With optB88-vdW, we obtain for barium zinc fluoride (BaZnF4) in Cmc21 an elastic constant C33 of 78.9 GPa, an elastic constant C44 of 17.7 GPa and an elastic constant C66 of 28.3 GPa.
In experiments on NbC (Fm-3m), the C44 is 150 GPa (rock salt, single crystal). Calculations on rock-salt niobium(IV) carbide with revPBE+D3 yield an elastic constant C33 of 749 GPa, an elastic constant C44 of 177 GPa and an elastic constant C66 of 177 GPa.
Calculations on AlB2-type hafnium diboride in P6/mmm with BEEF-vdW yield an elastic constant C33 of 454 GPa, an elastic constant C44 of 266 GPa and an elastic constant C66 of 267 GPa.
With LAK, we obtain for rock-salt yttrium antimonide in Fm-3m an elastic constant C33 of 138 GPa, an elastic constant C44 of 26.5 GPa and an elastic constant C66 of 26.5 GPa.
Calculations on CaTi2O4-type magnesium chromite with PBE+D3 yield an elastic constant C33 of 370 GPa, an elastic constant C44 of 120 GPa and an elastic constant C66 of 121 GPa.
When GdB6 (Pm-3m) is measured, the C44 is 42 GPa (single crystal, 200 K, ultrasonic). With r2SCAN+rVV10, we obtain for GdB6 in Pm-3m an elastic constant C33 of 494 GPa, an elastic constant C44 of 55.6 GPa and an elastic constant C66 of 55.6 GPa.
With r2SCAN+D4, we obtain for hafnium tin carbide MAX phase an elastic constant C33 of 268 GPa, an elastic constant C44 of 106 GPa and an elastic constant C66 of 97.9 GPa.
In the lab, CuCrO2 (R-3m) shows a C33 of 470 GPa (experimental value quoted from Aktas et al.). With B3LYP, we obtain for 3R-cuprous chromite an elastic constant C33 of 454 GPa, an elastic constant C44 of 33.3 GPa and an elastic constant C66 of 84.6 GPa.
With optB88-vdW, we obtain for cubic rubidium calcium fluoride an elastic constant C33 of 118 GPa, an elastic constant C44 of 21.0 GPa and an elastic constant C66 of 21.0 GPa.
Measurements on GaP (F-43m) find a C44 of 70.5 GPa (cubic, single crystal). Calculations on gallium(III) phosphide (GaP) with LAK yield an elastic constant C33 of 140 GPa, an elastic constant C44 of 67.5 GPa and an elastic constant C66 of 67.5 GPa.
Calculations on C15 V2Ta in Fd-3m with RPBE yield an elastic constant C33 of 244 GPa, an elastic constant C44 of 27.8 GPa and an elastic constant C66 of 27.8 GPa.
Calculations on Re2P in Pnma with PBE yield an elastic constant C33 of 498 GPa, an elastic constant C44 of 209 GPa and an elastic constant C66 of 176 GPa.
With LDA, we obtain for CuSe3Br in Pmna an elastic constant C33 of 76.7 GPa, an elastic constant C44 of 17.2 GPa and an elastic constant C66 of 12.3 GPa.
Experiment gives Pt (Fm-3m) a C44 of 77 GPa (fcc). Calculations on platinum (Pt) with optB86b-vdW yield an elastic constant C33 of 327 GPa, an elastic constant C44 of 64.3 GPa and an elastic constant C66 of 64.3 GPa.
Measurements on RbF (Fm-3m) find a C44 of 9.1 GPa (rock salt, single crystal). Calculations on rock-salt rubidium fluoride in Fm-3m with BLYP yield an elastic constant C33 of 45.5 GPa, an elastic constant C44 of 11.0 GPa and an elastic constant C66 of 11.0 GPa.
With r2SCAN+D3, we obtain for half-Heusler CoHfSb an elastic constant C33 of 312 GPa, an elastic constant C44 of 83.4 GPa and an elastic constant C66 of 83.4 GPa.